Task: estimate the HSE result for MnIrTe (No. 216).
Answer: mean atomic volume 20 A^3/atom

Q: What does r²SCAN give for β-cristobalite-type GeO2 (I-42d) (+3% biaxial strain in the (001) plane)?
A: The mean atomic volume is 17 A^3/atom.
As measured, unstrained GeO2 (P42/mnm) has a volume of 9.26 Å³/atom (diffraction).

Q: What does HSE give for SnGe2Si2 (Cm)?
A: The mean atomic volume is 24 A^3/atom.

Q: What does Hartree-Fock give for Ba2AlNbO6 (Fm-3m)?
A: The mean atomic volume is 13 A^3/atom.

Task: estimate the rigid-ion Morse (force field) result for ordered Sn0.5Ge0.5O2 (No. 119) (pressurized to 5 GPa).
Answer: mean atomic volume 11 A^3/atom

Q: What does PET-OMat-S (machine-learned potential) give for CuAgMnSnSe4 (No. 82)?
A: The mean atomic volume is 26 A^3/atom.

Q: What does LDA give for TlSiTe3 (No. 162)?
A: The mean atomic volume is 29 A^3/atom.

Q: What does rigid-ion Morse (force field) give for rock-salt ZnO (Fm-3m) (-1.5% uniaxial strain along [111])?
A: The mean atomic volume is 9 A^3/atom.
Experimentally, unstrained ZnO (P63mc) has a volume of 11.90 Å³/atom (293 K, diffraction).

Q: What does r²SCAN give for ordered Cd0.5Hg0.5S (No. 115) (1/1 superlattice)?
A: The mean atomic volume is 26 A^3/atom.

Q: What does r²SCAN give for anhydrous copper nitroprusside (FeCuC5N6O) (+1.2% isotropic strain within the (001) plane)?
A: The mean atomic volume is 20 A^3/atom.

Q: What does GGA-PBEsol give for Cu3Si4 (No. 139)?
A: The mean atomic volume is 13 A^3/atom.

Q: What does r2SCAN+rVV10 give for Nb5Ni (Cmmm) (at 5 GPa)?
A: The mean atomic volume is 16 A^3/atom.
Experimentally, Nb5Ni (Fd-3m) at ambient pressure has a volume of 16.44 Å³/atom (diffraction).

Q: What does GGA-PBEsol give for ordered Ga0.2Al0.8P (No. 82) (-1.6% isotropic strain within the (001) plane)?
A: The mean atomic volume is 20 A^3/atom.

Q: What does r2SCAN+rVV10 give for Zr2FeGe (No. 11)?
A: The mean atomic volume is 18 A^3/atom.

Q: What does r²SCAN give for Cs4PdPtH4 (Cmmm)?
A: The mean atomic volume is 27 A^3/atom.

Task: estimate the r²SCAN result for ordered Ga0.5Al0.5As0.75Sb0.25 (No. 5) (-3% isotropic strain within the (001) plane).
Answer: mean atomic volume 23 A^3/atom